First-principles data

| Formula | Space group | Case | Functional | Result | experimental value |
|---|---|---|---|---|---|
| AlGaSSe₂ | Cm | - | r2SCAN+D3(BJ) | lattice constant a 6.401 Å; lattice constant b 3.697 Å; lattice constant c 9.462 Å; density 4.365 g/cm³; mean distance to the nearest neighbour 2.362 Å; mean distance from S to its nearest neighbour 2.221 Å | - |
| Pd₆Au₂Zn₃Cd | I4mm | - | r²SCAN | lattice constant a 4.181 Å; lattice constant c 20.86 Å; density 12.21 g/cm³; mean distance to the nearest neighbour 2.663 Å | - |
| tellurobismuthite (Bi₂Te₃) | - | at 1.5 GPa | r2SCAN+D3(BJ) | lattice constant a 4.353 Å; lattice constant c 30.58 Å; density 7.950 g/cm³; mean distance to the nearest neighbour 3.080 Å; shortest distance from Te to its first shell of neighbours 3.043 Å; longest distance from Te to its first shell of neighbours 3.226 Å | Bi2Te3 (hexagonal, R-3m) at ambient pressure: density = 7.74 g/cm³ (298 K); Bi2Te3 (rhombohedral, R-3m) at ambient pressure: a = 4.384, c = 30.45 Å (X-ray powder diffraction) |
| zincblende HgSe | - | -0.5% uniaxial strain along [111] | r²SCAN | lattice constant a 6.180 Å; density 7.868 g/cm³; mean distance to the nearest neighbour 2.676 Å; shortest distance from Hg to its first shell of neighbours 2.676 Å; longest distance from Hg to its first shell of neighbours 2.676 Å; mean transverse strain 0.162 % | unstrained HgSe (F-43m): a = 6.08 Å; unstrained HgSe (tiemannite, F-43m): density = 8.266 g/cm³ |